Calculations on La₂GaAlO₆(11-20) surface (space group R-3) (film thickness 5.4 Å) with MACE-MPA-0 (machine-learned potential) yield an E_surf of 0.91 J/m2. Calculations on Pb₂HfNbO₆ (space group P4/mmm) with TPSS (remark: doubtful) yield a near-Fermi-level density of states (DOS, window half-width ≈ 0.4 eV) of 0.293 states/eV per atom. With DFT (PBEsol), we obtain for the (10-10) surface of hcp Ru (space group P63/mmc) (9.3 Å film) a mean nearest-neighbor separation of 2.594 Å, a geometric slab thickness excluding atomic radii of 7.522 Å and a closest atom–atom distance of 2.577 Å. Calculations on a film, in (10-10) orientation, of NbMo₂ (film thickness ~12 Å, {211}-oriented with respect to the parent cubic axes, Ta in place of the outermost Mo) with DFT (PBEsol) yield a mean nearest-neighbor separation of 2.674 Å, a height difference Δz between the highest and lowest atoms of 10.16 Å and a nearest-neighbor distance between a substituted site and the rest of the film of 2.609 Å. With DFT (PBE), we obtain for a neutral Cs vacancy in CsOs2O6 (space group I41/amd) (36-atom cell) a mean radial shift ⟨Δr⟩ of the defect's first neighbours (negative if inward) of 0.045 Å and a largest host-atom relaxation distance of 0.158 Å. Calculations on a nanosheet of Zr₂SSe₂Te (space group Pm) (2-layer slab) with DFT-LDA (remark: doubtful) yield a near-Fermi-level density of states (DOS, window half-width ≈ 0.2 eV) of 0.140 states/eV per atom. Calculations on TiN(001) surface (film thickness 6.4 Å) with DFT (PBEsol) yield a near-Fermi-level density of states (DOS, window half-width ≈ 0.2 eV) of 0.393 states/eV per atom. Calculations on tin incorporated on the aluminum sublattice in tetragonal Pt₃Al (space group P4/mbm) (12.5% Sn substitution) with DFT (PBEsol) yield a unit cell dimension a of 5.489 Å, a lattice parameter c of 7.825 Å, an average distance from the impurity site to the 10 nearest atoms of 2.780 Å and a relative change in volume per atom of 1.289 %. Calculations on CoAuIn₂ (space group Cmmm) with WC yield a calculated E_gap of 0.00 eV. With DFT (PBE), we obtain for the neutral platinum vacancy in W₂IrPt (space group Pmm2) (32-atom supercell) a mean radial shift ⟨Δr⟩ of the defect's first neighbours (negative if inward) of -0.039 Å and a largest host-atom relaxation distance of 0.067 Å. With DFT (PBEsol), we obtain for Ge₅SSe₂Te₂(010) surface (space group Cm) (film thickness 8.0 Å) an E_surf of 0.31 J/m2. With DFT (PBEsol), we obtain for La2Rh2Cd (space group P4/mbm) a formation energy per atom of -0.58 eV/atom. With DFT-LDA, we obtain for a nanosheet of orthorhombic GeS (4-layer slab) (remark: doubtful) an average electron effective mass of 1.91 m_e. Calculations on HfTiVN₃ (space group P3m1) with PET-OMat-S (machine-learned potential) yield a formation energy per atom of -1.52 eV/atom. Calculations on BaSiN₂ (space group Cmce) with SevenNet-0 (machine-learned potential) yield a V/N of 15.8 Å³ per atom. When BaSiN2 (Cmce) is measured, the volume is 15.09 Å³/atom (150 K, diffraction). With DFT (PBEsol), we obtain for the (11-20) surface of In2PSb (space group P3m1) (8.7 Å film) an ionization potential of 4.97 eV.